At the r2SCAN meta-GGA level, Ga2Al4N5P (P3m1) (+1.5% biaxial strain in the (11-20) plane) shows a calculated energy band gap of 0.00 eV.
As measured, unstrained SnS (orthorhombic, Pnma) has a band gap of 1.07 eV (ceramic). At the QSGW level, herzenbergite (tin monosulfide) ((001) in-plane biaxial strain of +3%) shows a calculated energy band gap of 1.76 eV.